Calculated properties

DFT-PBEsol run on orthorhombic K4Li2AlGaP4 (I222, orthorhombic), -1.5% biaxial strain parallel to (001) finished: volume = 22 Å³/atom
DFT-r2SCAN run on Cu10AlIn (P-62m) finished: volume = 12 Å³/atom
DFT-PBEsol run on orthorhombic CaRuIn (Pnma, orthorhombic) finished: volume = 21 Å³/atom
SevenNet-0 (machine-learned potential) run on monoclinic AsBi (C2/m, monoclinic) finished: volume = 29 Å³/atom
DFT-PBEsol run on trigonal ordered Mg0.5Cd0.5S (P3m1, trigonal), +1% biaxial strain parallel to (10-10) finished: volume = 24 Å³/atom
mBEEF run on tetragonal HfTiMoPd (P4mm, tetragonal) finished: volume = 17 Å³/atom
MACE-MPA-0 (machine-learned potential) run on tetragonal MgLa2CoC (P4/mmm, tetragonal), external pressure of 8 GPa finished: volume = 20 Å³/atom
DFT-r2SCAN run on CoPt2Cu5 (I4/mmm) finished: volume = 13 Å³/atom
SevenNet-0 (machine-learned potential) run on tetragonal SrHfO3 (P4mm, tetragonal) (remark: doubtful) finished: volume = 14 Å³/atom
MACE-MPA-0 (machine-learned potential) run on tetragonal MoCoPt6 (P4/mmm, tetragonal) (remark: not the ground state) finished: volume = 15 Å³/atom
DFT-PBEsol run on orthorhombic AgAuIn4 (Ama2, orthorhombic) finished: volume = 22 Å³/atom
DFT-HSE06 run on K2HgSnS4 (C2) (remark: doubtful: it relaxed to a cell whose proportions differ from the given one's by over 8%) finished: volume = 29 Å³/atom
DFT-PBEsol run on orthorhombic Fe3Co3PdNi5 (Pmm2, orthorhombic), external pressure of 8 GPa finished: volume = 11 Å³/atom
DFT-HSE06 run on chalcopyrite AgGaS2, +1.6% biaxial strain parallel to (110) finished: volume = 22 Å³/atom; vs expt.: unstrained AgGaS2 (I-42d): volume 21.30 Å³/atom (diffraction)
r²SCAN+rVV10 run on orthorhombic V6WPd (Cmmm, orthorhombic) finished: volume = 14 Å³/atom
r²SCAN+D3(BJ) run on triclinic C10H6S2 (P-1, triclinic), external pressure of 4 GPa finished: volume = 9 Å³/atom; vs expt.: C10H6S2 (P-1) at ambient pressure: volume 11.80 Å³/atom (298 K, diffraction)
PET-OMat-S (machine-learned potential) run on bcc Mg finished: volume = 23 Å³/atom; vs expt.: Mg (P63/mmc): volume 23.79 Å³/atom (diffraction)
DFT-r2SCAN run on tetragonal Li3BiSe4 (I-42m, tetragonal) finished: volume = 26 Å³/atom
DFT-r2SCAN run on hexagonal MgNi2Te3 (P6322, hexagonal), +1.6% biaxial strain parallel to (0001) finished: volume = 21 Å³/atom
DFT-r2SCAN run on Na2Zn2GeSn (P-6m2) finished: volume = 21 Å³/atom
DFT-PBEsol run on In6TaVO8 (Pmm2), +1.6% biaxial strain in the (001) plane finished: volume = 19 Å³/atom
CHGNet 0.3.0 (machine-learned potential) run on NaAgCdSeS (P3m1), -1.5% uniaxial strain along [1-100] finished: volume = 24 Å³/atom
DFT-PBEsol run on MnFe2Pt2Co5 (P4mm) finished: volume = 12 Å³/atom
BEEF-vdW run on B20 PtAl (P213, cubic) finished: volume = 15 Å³/atom